Calculated properties

Cu3MoAs2 (space group P-4m2) / DFT (LDA) / volume 14.0 Å³ per atom
BaMgAu2Zn2 (space group P-3m1) / DFT-PBEsol / volume 21.9 Å³ per atom
Bi3AlSe6 (space group R3m) / vdW-DF3-opt2 / volume 26.9 Å³ per atom
3R-tungsten disulfide, -1.2% [1-100] uniaxial strain / DFT (LDA) / volume 16.8 Å³ per atom [experiment: unstrained WS2 (R3m): volume 17.74 Å³/atom (diffraction)]
MgScS2 (space group R-3m) / DFT-HSE06 / volume 17.5 Å³ per atom
V2B3 (space group Cmcm) / DFT-PBEsol / volume 8.1 Å³ per atom [experiment: volume 8.41 Å³/atom (diffraction)]
Zr4AuCu (space group I422) / DFT-r2SCAN / volume 20.1 Å³ per atom
ReRh2Al3 (space group P4/mmm) / DFT-PBEsol / volume 13.4 Å³ per atom
MgY3N (space group Pm-3m) / DFT-r2SCAN / volume 23.2 Å³ per atom
magnesium hexafluorosilicate (space group Fm-3m) / r2SCAN+rVV10+SOC / volume 12.1 Å³ per atom
ordered Mg0.25Hg0.375Zn0.375S (space group P3m1) / DFT-r2SCAN / volume 22.7 Å³ per atom
YBr3 (space group C2/m) / SCAN+rVV10 / volume 34.4 Å³ per atom
BeCdZn2S4 (space group Amm2) / DFT-r2SCAN / volume 19.6 Å³ per atom
YNi6P4 (space group P-6m2) / rVV10 / volume 12.8 Å³ per atom
ordered SrZr0.5Ti0.5O3 (space group C2/m) / DFT-r2SCAN / volume 12.9 Å³ per atom
BaCrF6 (space group R-3m), at 8 GPa / SOGGA11 / volume 14.8 Å³ per atom [experiment: BaCrF6 (R-3m) at ambient pressure: volume 13.83 Å³/atom (diffraction)]
Ba3Sc3Ge2SbO14 (space group P321) / DFT-r2SCAN / volume 15.6 Å³ per atom
Sr2CdI6 (space group P-31m) / DFT (LDA) / volume 39.4 Å³ per atom
Ir2SnPb3 (space group Pn-3m) / r2SCANh / volume 23.3 Å³ per atom
IGZO (space group R3m), at 8 GPa / MACE-MPA-0 (machine-learned potential) / volume 11.6 Å³ per atom
KHCl2 (space group R-3m) / r2SCAN+D3(BJ) / volume 30.0 Å³ per atom
ZrGeO4 (space group Cmmm), -2.25% uniaxial strain along [100] / rigid-ion Morse (force field) / volume 11.0 Å³ per atom [experiment: unstrained ZrGeO4 (I41/a): volume 10.41 Å³/atom (diffraction)]
Zr3Cu (space group P4/mmm) / DFT-r2SCAN / volume 20.2 Å³ per atom
Sn7S5Se2 (space group R-3m) / PET-OMAD-S (machine-learned potential) / volume 24.3 Å³ per atom